First-principles data

compound, symmetry, case, functional, mean atomic volume [Å^3/atom], measured
pyrochlore yttrium hafnate, -, -2% (001) biaxial strain, DFT (PBEsol), 12, -
delta-iron selenide, -, -0.75% (0001) biaxial strain, PET-OMat-S (machine-learned potential), 17, unstrained FeSe (P63/mmc): volume 17.02 Å³/atom (diffraction)
indium gallium aluminum oxide (InGa2AlO6), R3, -1.5% uniaxial deformation along [1-100], DFT (LDA), 10, -
ZrOS (zirconium oxysulfide), P2_13, -, DFT (PBE), 16, volume 15.40 Å³/atom (diffraction)
Ba (barium), I4/mmm, -, DFT (PBEsol), 58, "Ba (Im-3m): volume 62.50 Å³/atom (5 K, diffraction)"
BaSrHfSnO6, P4_2/mmc, -4.5% (001) biaxial strain, PET-MAD-S 1.6 (machine-learned potential), 13, -
intermetallic In10GaSn, C2, -, MACE-MPA-0 (machine-learned potential), 27, -
zinc blende gallium nitride, F-43m, -, GFN1-xTB (tight binding), 13, GaN (P63mc): volume 11.52 Å³/atom (diffraction)
YAl2N3, P-3m1, -, DFT (LDA), 10, -
ScAl3N4, Cm, +2% biaxial strain in the (100) plane, DFT (PBE), 12, -
In (indium), I4/mmm, +1.5% (001) biaxial strain, DFT (PBE), 28, unstrained In (I4/mmm): volume 26.02 Å³/atom (diffraction)
wurtzite beryllium oxide, P6_3mc, +2.4% (0001) biaxial strain, DFT (PBE), 7, unstrained BeO (P63mc): volume 6.90 Å³/atom (diffraction)